Calculated properties

Q: What does optB88-vdW give for Nb₂Ru in P3̄m1, #164 (pressure: 8 GPa)?
A: The atomic volume is 16.0 Å³ per atom.

Q: What does HSE12s give for La₂Rh₂Ag in P2/m, #10 ((001)-plane biaxial strain: -1.2%)?
A: The atomic volume is 23.5 Å³ per atom.

Q: What does DFT-r2SCAN give for α′-gallium sesquisulfide in Cc, #9 (pressure: 2 GPa)?
A: The static k value is 9.4.
Experimentally, Ga2S3 (γ, F-43m) at ambient pressure has a static permittivity of 7.5 (298 K, infrared reflectivity).

Task: estimate the DFT-r2SCAN result for FrK₄Br₅ in Immm, #71.
Answer: largest Fr–ligand distance in the first coordination shell 3.638 Å

Q: What does OFR2 give for Ba₂TeO in P4/mmm, #123?
A: The computed electronic band gap is 1.12 eV.
When Ba2TeO (P4/nmm) is measured, the band gap is 2.93 eV (single crystal, optical absorption edge).

Q: What does r2SCAN+D3(BJ)+SOC give for TiNb₂C₂ in R3̄m, #166?
A: The density of states within about 0.2 eV of the Fermi energy is 0.253 states/eV per atom.

Task: estimate the rVV10 result for PtTe in R-3m (remark: without LO-TO splitting).
Answer: highest Γ-point phonon frequency 161 cm-1
Experimentally, PtTe (R-3m) has a highest zone-centre phonon of 185.1 cm⁻¹ (film, Raman).

Q: What does PET-OMAD-S (machine-learned potential) give for Ta₁₀PdPt in C2/m, #12?
A: The atomic volume is 17.1 Å³ per atom.

Q: What does DFT-PBEsol give for RbInBr₃ in Imm2, #44?
A: The formation energy from the elements is -1.31 eV per atom.

Q: What does DFT-HSE06 give for Mg₂Rh₃In in Cmmm, #65 ([100] axis strained by -2.25%, remaining dimensions unchanged)?
A: The minimum optical phonon frequency ω_min at the Γ point (imaginary modes negative) is 95.99 cm-1.

Q: What does DFT-PBEsol give for TaZrMo₂P₄ in Amm2, #38?
A: The atomic volume is 15.4 Å³ per atom.

Q: What does BEEF-vdW give for Ti₃MoRu₂ in Cmmm, #65?
A: The atomic volume is 15.0 Å³ per atom.

Task: estimate the TM result for monteponite (cadmium(II) oxide).
Answer: density of states within about 0.2 eV of the Fermi energy 0.242 states/eV per atom and mean carrier speed at the Fermi energy 2.190 10⁵ m/s

Q: What does DFT-HSE06 give for Cu2CdSnSTe3 in Cm?
A: The atomic volume is 28.0 Å³ per atom.

Task: estimate the vdW-DF2 result for K₂PbSb₂ in Ibam, #72.
Answer: atomic volume 45.1 Å³ per atom

Q: What does B1WC give for Rb₂LiRhF₆ in Fm3̄m, #225?
A: The computed Eg (direct) is 4.023 eV.

Task: estimate the DFT-PBEsol result for Cs₂KNa₃H₄F₂ in C2, #5 (remark: doubtful: the cell and its end members may not have kept one structure).
Answer: formation energy referenced to the Immm phases of CsNa₂H₂F and CsK₂H₂F 11.86 meV/atom

Q: What does DFT-r2SCAN give for CaCd₂Zn₂S₅ in R3m, #160?
A: The minimum optical phonon frequency ω_min at the Γ point (imaginary modes negative) is 13.65 cm-1.

Task: estimate the DFT-r2SCAN result for CrWN₂ in Pmm2, #25.
Answer: transverse elastic wave velocity in the polycrystal 3.809 km/s and Debye temperature from elastic wave velocities 604.0 K

Task: estimate the DFT-PBEsol result for Be2STe in I-42d.
Answer: minimum optical phonon frequency ω_min at the Γ point (imaginary modes negative) 119.7 cm-1, average high-frequency dielectric constant 6.817, directionally averaged long-wavelength refractive index 2.611 and refractive index difference ne − no 0.007

Q: What does HSE06+D3(BJ) give for ZnN₂F₂ in C2/m, #12 (pressure: 1 GPa) (remark: doubtful)?
A: The atomic volume is 13.5 Å³ per atom.

Q: What does HSE06+D3(BJ) give for InGa₂TeSSe in Cm, #8?
A: The computed electronic band gap is 1.48 eV.

Q: What does DD-r2SCANH give for BiMoN3 in Cmcm?
A: The computed Eg (direct) is 1.711 eV.

Task: estimate the DFT-HSE06 result for Y₄PNS₂ in P2/m, #10.
Answer: formation energy from the elements -2.00 eV per atom